Computed values

| compound | space group | experiment | theory | calculated band gap [eV] |
|---|---|---|---|---|
| Li2Zn3O4 | Cmcm | - | DFT-r2SCAN | 2.1 |
| CaMgO2 | R-3m | - | DFT-HSE06 | 6.1 |
| CsBaBr3 | Pnma | - | DFT-HSE06 | 5.9 |
| Ag2TeS3 | P-1 | - | r2SCAN+rVV10 | 0.5 |
| TlHg2GaSe4 | I222 | - | DFT-HSE06 | 1.8 |
| Si7B6O23 | Ima2 | - | DFT-r2SCAN | 6.7 |
| ScAl3C2O2 | P3m1 | - | DFT-HSE06 | 1.2 |
| GaSi8P | R3m | - | DFT-HSE06 | 1.2 |
| LiBiTe2 | P3m1 | - | HSE06 with spin-orbit coupling | 0.7 |
| Mg4TiSiO8 | P2_1/m | - | r2SCANh | 6.1 |
| Lu2MgSe4 | Imma | - | DFT-HSE06 | 2.0 |
| K2PH2 | Cm | - | DFT-r2SCAN | 2.1 |
| Mg2NiH4 | P-42m | Mg2NiH4 (low-temperature monoclinic, C2/c): band gap 1.68 eV (powder, resistivity and reflection) | DFT-HSE06 | 0.0 |
| vacancy-ordered double perovskite Cs2ZrCl6 | - | Cs2ZrCl6 (Fm-3m): optical gap 4.77 eV (nanostructure, UV-visible absorption onset) | HSEsol | 5.0 |
| Bi2GaO6 | P4_2/mnm | - | DFT-r2SCAN | 0.0 |
| PbLu2Se4 | Cmcm | - | HSE06+D3 | 1.8 |